{"formula": "4H-silicon carbide", "case": "ε_[1-100] = +1.6%, uniaxial", "measured": "unstrained SiC (R3m): volume = 10.36 Å³/atom (diffraction)", "xc": "GGA-PBEsol", "atomic volume [A^3/atom]": 11}
{"formula": "Mg₄GeSiO₈", "sg": "P3m1, trigonal", "case": "ε_[0001] = -1.6%, uniaxial", "xc": "GGA-PBEsol", "atomic volume [A^3/atom]": 11}
{"formula": "MgZn₂O₃", "sg": "Cm, monoclinic", "xc": "GGA-PBEsol", "atomic volume [A^3/atom]": 12}
{"formula": "Sr2CdCr2O7", "sg": "C2/c", "xc": "PBE+U", "atomic volume [A^3/atom]": 16}
{"formula": "B1 tantalum monocarbide", "measured": "volume = 11.04 Å³/atom (diffraction)", "xc": "GGA-PBE", "atomic volume [A^3/atom]": 11}
{"formula": "HfTaC₂", "sg": "P2/m, monoclinic", "case": "P4/mmm-type ordering", "xc": "GGA-PBE", "atomic volume [A^3/atom]": 12}
{"formula": "ZrRuN", "sg": "Pmn21", "xc": "MACE-MPA-0 (machine-learned potential)", "atomic volume [A^3/atom]": 13}
{"formula": "tungsten disulphide", "sg": "P6₃/mmc, hexagonal", "case": "biaxial ε_∥ = -2%, (0001) plane", "measured": "unstrained WS2 (P63/mmc): volume = 17.68 Å³/atom (diffraction)", "xc": "PBE+D3(BJ)", "atomic volume [A^3/atom]": 17}
{"formula": "NaGaSe2", "sg": "I4/mcm", "xc": "MACE-MPA-0 (machine-learned potential)", "atomic volume [A^3/atom]": 24}
{"formula": "Mn₃Sn", "sg": "P6₃/mmc, hexagonal", "case": "biaxial ε_∥ = -1%, (0001) plane", "xc": "GGA-PBEsol", "atomic volume [A^3/atom]": 13}
{"formula": "Pt4GeSi", "sg": "P-6m2", "case": "at 6 GPa", "xc": "GGA-PBEsol", "atomic volume [A^3/atom]": 15}
{"formula": "strontium peroxide", "sg": "Fm-3m, cubic", "case": "under 4 GPa pressure", "measured": "SrO2 (I4/mmm) at ambient pressure: volume = 13.76 Å³/atom (diffraction)", "xc": "DFT-LDA", "atomic volume [A^3/atom]": 15}